DFT results

Experiment gives unstrained AuTe2I (Pmma) a volume of 30.24 Å³/atom (diffraction). At the SCAN level, AuTe2I (space group Pmma) (+2.4% biaxial strain in the (001) plane) shows a volume of 32.0 Å³/atom.